Computed values

Q: What does PBEsol give for TaMnFe4 in P63mc?
A: The volume is 11.8 Å³ per atom.

Task: estimate the EAM (force field) result for rhombohedral Fe₅Co₄Ni in No. 166 (+2.25% equibiaxial strain in (0001)).
Answer: volume 11.8 Å³ per atom

Q: What does PBE give for wurtzite GaP in P63mc?
A: The volume is 20.8 Å³ per atom.
In experiments on GaP (F-43m), the volume is 20.24 Å³/atom (diffraction).

Task: estimate the PBE+D3(BJ) result for zinc-blende boron phosphide in No. 216 (under uniaxial strain of -2% in the [110] direction).
Answer: volume 11.5 Å³ per atom
When unstrained BP (F-43m) is measured, the volume is 11.68 Å³/atom (diffraction).